First-principles data

We ran rVV10 on AlB3N2Sb2 [Pmm2] and found that its electronic DOS in a window of about ±0.2 eV centered on the Fermi energy is 0.317 states/eV per atom.
Measurements on unstrained AlTaO4 (C2/m) find a volume of 11.73 Å³/atom (diffraction). When AlTaO4 [C2/m] (-1.5% biaxial strain in the (001) plane) is calculated with GGA-PBE, the V/N is 11.8 Å³/atom.
When Ta3Al3C5 [P6_3/mmc] is calculated with PET-MAD-S 1.6 (machine-learned potential), the heat of formation is -0.44 eV atom⁻¹.
When VMoO5 (P4/n) is measured, the ordered moment is 0.41 μB (for V, 2 K, neutron powder diffraction). We ran DFT-LDA on VMoO5 [P4/n] and found that its electronic DOS in a window of about ±0.4 eV centered on the Fermi energy is 0.334 states/eV per atom and its highest spin magnetic moment among all atomic sites is 0.003 μ_B.
When Ta3NbNi8 [P3m1] (+1.5% shear strain between [0001] and [1-100]) is calculated with PET-MAD-S 1.6 (machine-learned potential), the E_strained − E_unstrained is 0.584 meV/atom and the stress in shear is 1.013 GPa.
We ran GGA-PBE on Sr2RuNbO6 [P4/mmm] (-4.5% (001) biaxial strain) and found that its out-of-plane strain ε_⊥ for the (001) orientation is 2.391 %.
When YTaO4 [P21] (-2% biaxial strain in the (001) plane) is calculated with GGA-PBEsol, the reciprocal of the direction-averaged inverse hole effective mass is 1.753 m0 and the mean in-plane stress (negative in compression) is -7.411 GPa.
When RbSrFe4As4 [C2/m] is calculated with GGA-PBE, the magnetic moment per atom is 0.18 Bohr magnetons per atom.
In the lab, unstrained SiC (2H, P63mc) shows a band gap of 3.2 eV. When wurtzite SiC (-1.5% axial strain in the [0001] direction) is calculated with GW (G₀W₀@PBE), the calculated band gap E_g is 3.15 eV.
We ran GGA-PBEsol on CsTlP2S6 [Imm2] and found that its unit-cell parameter a is 7.080 Å, its b-axis lattice constant is 9.062 Å, its c-axis lattice parameter is 8.363 Å, its density is 3.662 g/cm³, its average nearest-neighbor distance ⟨d_NN⟩ is 2.292 Å and its shortest bond length from S to its first coordination sphere is 1.981 Å.
When ordered WSe1.75Te0.25 [Cm] is calculated with DFT-LDA, the reciprocal of the direction-averaged inverse hole effective mass is 0.918 m0.
When PbSrZr2O6 [P4/mmm] is calculated with r2SCAN meta-GGA, the total energy with respect to the Cmmm structure is 30.66 meV/atom.
We ran GLLB-SC on ordered Ga0.5Al0.5N [P3m1] (+2.4% (0001) biaxial strain) and found that its calculated min. direct gap is 4.072 eV.
In the lab, CuScO2 (P63/mmc) at ambient pressure shows a volume of 12.78 Å³/atom (11 K, diffraction). When CuScO2 [P6_3mc] (pressure: 2.5 GPa) is calculated with MACE-MPA-0 (machine-learned potential), the V/N is 12.2 Å³/atom.
As measured, unstrained Ba2LaNbO6 (C2/m) has a volume of 16.10 Å³/atom (diffraction). When Ba2LaNbO6 [C2/m] (-1% (100) biaxial strain) is calculated with GGA-PBE, the V/N is 16.3 Å³/atom.
We ran HSEsol on Pb2ZrTiO6 [P4mm] (-3% (100) biaxial strain) and found that its calculated band gap E_g is 3.17 eV.